Benchmark for CoCrO4 (Cmcm)

Volume
- calculated, PBEsol: 10.41 Å³/atom
- calculated, HSE06: 12.06 Å³/atom
- calculated, PBE: 11.81 Å³/atom
- calculated, MACE-MPA-0 (machine-learned potential): 12.71 Å³/atom
- calculated, r2SCAN+U: 11.89 Å³/atom
- calculated, PET-OMat-S (machine-learned potential): 12.39 Å³/atom
- calculated, r²SCAN: 11.6 Å³/atom
- calculated, r2SCAN+rVV10: 11.37 Å³/atom
- measured: 11.92 Å³/atom (diffraction)